First-principles data

r2SCAN predicts that a (010)-oriented monoclinic CdZn2Se3 surface (space group Cc) has a surface formation energy of 0.39 J/m².
r2SCAN gives a (130)-oriented tetragonal Ti4O5 surface (space group I4/m) a surface formation energy of 1.11 J/m².
r2SCAN gives tetragonal MgPd6In (space group I4mm) a compression modulus of 152 GPa.
r2SCAN gives rhombohedral IrSb6O12 (space group R-3) a compression modulus of 24 GPa.
HSE06 gives orthorhombic CaPbAl4O8 (space group Imm2) a calculated Eg^dir of 5.31 eV.
In the lab, Al2SiO5 (P-1) shows a volume of 9.19 Å³/atom (diffraction). r2SCAN gives kyanite (Al2SiO5) (space group P-1) a volume per atom of 9.2 Å^3/atom.
HSE06 predicts that stannite Ag2CdGeSe4 (space group I-42m) has a calculated electronic band gap of 0.87 eV.
r2SCAN gives the (310) surface of Sr3PbO4 (space group Pm-3m) a surface formation energy of 0.67 J/m².